First-principles data

Formula; Space group; Case; Theory; Remark; Result; experiment
hexagonal magnesium tantalum aluminum boride (Mg₂TaAlB₈); No. 191; neutral Mg-on-Al antisite defect (Mg(Al)), supercell size: 48 atoms; SCAN; -; DOS near E_F (about ±0.4 eV) 0.157 states/eV per atom; -
rhombohedral GeI₂; No. 166; isolated sheet, number of layers: 1; DFT-HSE06; -; ionisation energy 6.28 eV; -
La6Te3SeS2; C2/m; (010) surface, 6.4 Å film; EV93; -; workfunction 2.25 eV; -
hexagonal ruthenium iodide (RuI₃); No. 193; Co-for-Ru substitution (Co(Ru)), 1 in every 6 substituted; r²SCAN+rVV10; -; "a 6.977 Å; lattice constant c 6.247 Å; ⟨d⟩ from the doped site to its 6 NNs 2.610 Å; volume change per atom 1.799 %"; -
trigonal BaGeOsO₆; No. 149; neutral interstitial Cu (Cuᵢ), supercell size: 27 atoms; DFT-PBEsol; doubtful: differences from other cells or methods may come from unequal k-meshes, smearings or other settings; largest local spin magnetic moment μ_spin 0.880 μ_B; -
intermetallic IrPt₂; -; (10-10) thin film, film thickness ~12 Å, {211}-oriented with respect to the parent cubic axes, Pd in place of the outermost Pt; DFT-PBEsol; -; DOS near E_F (about ±0.2 eV) 1.551 states/eV per atom; -
orthorhombic sodium oxide (NaO); No. 64; (110) facet, 10.7 Å thin film; DFT-PBEsol; -; ionisation energy 3.20 eV; -
orthorhombic strontium gallium oxide (SrGa₂O₄); No. 40; N-for-O substitution (N(O)) (site 1 of 3), 1 in every 24 substituted; DFT-HSE06; -; "calculated energy gap between occupied and unoccupied states 2.611 eV; net spin magnetisation per cell 1 μ_B; largest local spin magnetic moment μ_spin 0.667 μ_B"; -
hexagonal titanium aluminum nitride (Ti₄AlN₃); No. 194; Fe-for-Ti substitution (Fe(Ti)) (6-fold site), 12.5% Fe doping; DFT-r2SCAN; -; "net spin magnetisation per cell 4.014 μ_B; largest local spin magnetic moment μ_spin 3.527 μ_B"; -
ScAg5; P4/mmm; Au substituting for Ag (next to 10 Ag), 1 in 20; r²SCAN+SOC; doubtful: it includes the strain energy of another functional's geometry; energy of substitution -0.21 eV; -
MgTi3Co4; R-3m; neutral Ti-on-Mg antisite, 32-atom cell, from the pure elements; DFT-PBEsol; -; defect formation enthalpy ΔH_f -0.61 eV; -
tetragonal niobium zinc silicide (Nb₄ZnSi); No. 124; neutral vacancy on the Si sublattice (V(Si)), supercell size: 24 atoms; DFT-PBEsol; -; DOS near E_F (about ±0.4 eV) 0.804 states/eV per atom; -
cubic CoSeS; No. 198; -; MACE-MPA-0 (machine-learned potential); -; atomic volume 14.9 Å^3/atom; -
monoclinic strontium iridium germanide (SrIrGe₂); No. 15; Na-for-Sr substitution (Na(Sr)), 1 in every 8 substituted; MACE-MPA-0 (machine-learned potential); -; energy of substitution 1.60 eV; -
orthorhombic Al₅P₂Sb₃; No. 44; (100) facet, 8.3 Å thin film; vdW-DF3-opt2; -; electron affinity 4.29 eV; -
infinite-layer SrCuO₂; -; Re-for-Sr substitution (Re(Sr)), 1 in every 8 substituted; HSE12; doubtful: differences from other cells or methods may come from unequal k-meshes, smearings or other settings; largest local spin magnetic moment μ_spin 1.437 μ_B; -
Zn3STe2; P63mc; neutral S vacancy, 36-atom cell, from the pure elements; DFT-PBEsol; -; defect formation enthalpy ΔH_f 3.08 eV; -
hexagonal intermetallic LaCo₂; No. 191; Ce-for-La substitution (Ce(La)), 1 in every 8 substituted; DFT-PBEsol; doubtful; energy of substitution 0.05 eV; -
double perovskite La₂NiPtO₆; -; (010) facet, 5.7 Å thin film; DFT-r2SCAN; -; electron affinity 5.17 eV; -
trigonal SnGe₂Te₃; No. 156; -; r²SCAN+rVV10; -; calculated direct band gap 0.709 eV; -
Ca2AuGa; P4/mmm; (110) surface, 7.6 Å film; mBEEF; doubtful: it includes the strain energy of another functional's geometry; specific surface energy 0.71 J/m2; -
tetragonal tantalum ruthenium rhodium germanide (TaRuRhGe); No. 119; (100) facet, 4.0 Å thin film; BEEF-vdW; -; DOS near E_F (about ±0.2 eV) 0.611 states/eV per atom; -
BaSbO2Cl; Cmcm; -; MACE-MPA-0+D3(BJ) (machine-learned potential); -; atomic volume 20.9 Å^3/atom; volume = 20.63 Å³/atom (diffraction)
orthorhombic zirconium tantalum nitride (ZrTaN₃); No. 62; -; HISS+SOC; -; calculated band-gap energy 0.78 eV; -